Computed values

Formula  Symmetry  System  Theory  Work function [eV]  observed
AuCuSn<sub>8</sub>  C222, orthorhombic  (010) face, film thickness 18.3 Å  DFT (PBEsol)  3.97  -
AuIn2  Fm-3m  (110) surface, 6.9 Å film  DFT (LDA)  4.22  -
B11 ZrAg  P4/nmm  (100) surface, 3.4 Å film  DFT (PBEsol)  3.58  -
Ti<sub>2</sub>CN  R-3m, rhombohedral  (11-20) face, film thickness 8.9 Å  DFT (PBEsol)  3.45  -
arsenic triselenide (As<sub>2</sub>Se<sub>3</sub>)  -  neutral Se antisite on the As site (6-fold site) in a sheet, 30-atom simulation cell  DFT (PBE)  4.32  -
TaMoSe<sub>4</sub>  Cm, monoclinic  atomically thin sheet, layer count 1  rVV10  5.53  -
TaTi<sub>2</sub>Se<sub>6</sub>  -  atomically thin sheet  DFT (LDA)  5.32  -
Sn<sub>3</sub>H  -  atomically thin sheet  DFT (PBE)  4.55  -
HfCoNiSi<sub>2</sub>  I-4m2, tetragonal  (100) face, film thickness 7.5 Å  DFT (LDA)  4.70  -
corundum-type titanium(III) oxide  R-3c, rhombohedral  (0001) face, film thickness 9.3 Å  DFT (PBEsol)  3.17  Ti2O3 (R-3c): work function 3.9 eV (single crystal, (10-12) face, UHV cleaved)
RuCuAl2  P4/mmm  (110) surface, 10.7 Å film  DFT (LDA)  5.01  -
MnFeAl<sub>2</sub>Sn<sub>2</sub>  P-4m2, tetragonal  (001) face, film thickness 17.9 Å  DFT (PBE)  4.39  -
TaInSe2  P-6m2  (11-20) surface, 10.2 Å film  DFT (PBEsol)  4.24  -
3R-niobium diselenide  -  atomically thin sheet, 4-layer  DFT (LDA)  5.96  NbSe2 (P63/mmc): work function 5.9 eV
Zr<sub>4</sub>PtZn  C2/m, monoclinic  (100) face, film thickness 21.4 Å  DFT (PBE)  3.12  -
titanium monosilicide (TiSi)  Cmmm, orthorhombic  (100) face, film thickness 10.9 Å  DFT (LDA)  4.11  -
Ta<sub>2</sub>CAl  R-3m, rhombohedral  (11-20) face, film thickness 6.2 Å  DFT (PBE)  3.35  -
Ti<sub>2</sub>SiGe<sub>3</sub>  C2, monoclinic  (100) face, film thickness 8.7 Å  PW91  4.26  -
gold monosulfide (AuS)  P6<sub>3</sub>mc, hexagonal  (10-10) face, film thickness 9.9 Å  DFT (LDA)  5.94  -
TaVC2  R-3m  (10-10) surface, 5.3 Å film  DFT (PBEsol)  4.33  -
Mn2AlB2 MAB phase  Cmmm  (100) surface, 5.7 Å film  DFT (PBEsol)  4.29  -
Fe<sub>3</sub>Ga  -  slab cut parallel to the (110) plane, film thickness ~8 Å  DFT (PBE)  4.68  -
FeNi2  I4/mmm  (110) surface, 5.3 Å film  AM05  4.45  -
rock-salt tantalum carbide  -  (001) face, film thickness 17.9 Å  RPBE  3.45  work function 4.3 eV ((001) face, experiment quoted from Aizawa)
Ni<sub>2</sub>Al<sub>5</sub>  C2/m, monoclinic  (100) face, film thickness 13.3 Å  DFT (r2SCAN)  4.05  -
Nb<sub>3</sub>V  Pmma, orthorhombic  (100) face, film thickness 4.8 Å  DFT (PBE)  3.78  -
Al  -  (111) film, about 12 Å thick, with Cu for the outermost Al  PBE+D3  4.61  -
ScNbS2Se2  C2/m  sheet, 2 layers  vdW-DF-C09  5.84  -
TiVTe<sub>4</sub>  P2/m, monoclinic  atomically thin sheet, layer count 1  DFT (LDA)  4.88  -
Sn<sub>2</sub>Si<sub>3</sub>CGe<sub>4</sub>  Cm, monoclinic  (010) face, film thickness 5.8 Å  PW91  4.38  -
Al<sub>3</sub>Sn  I4/mmm, tetragonal  (100) face, film thickness 8.5 Å  DFT (PBE)  4.01  -
rock-salt TiN  Fm-3m  (001) surface, 4.2 Å film  DFT (PBEsol)  2.63  TiN (Fm-3m): work function 3.75 eV